Formula	Symmetry	System	Functional	Result	measured
cubic titanium carbide	-	at p = 6 GPa	PBEsol	a-axis lattice constant 4.263 Å; calculated density 5.135 g/cm³; average nearest-neighbour interatomic distance 2.131 Å; minimum first-shell distance around C 2.131 Å; longest C–X distance (X = first-shell neighbor) 2.131 Å; ΔV/V -2.127 %	TiC (Fm-3m) at ambient pressure: a = 4.326 Å (polycrystal, neutron irradiated, 10^20 n/cm2, X-ray diffraction); TiC (cubic, Fm-3m) at ambient pressure: density 4.93 g/cm³ (293 K)
Lu	P63/mmc	-	rev-vdW-DF2	V/N 27.6 A^3/atom	volume 29.50 Å³/atom (diffraction)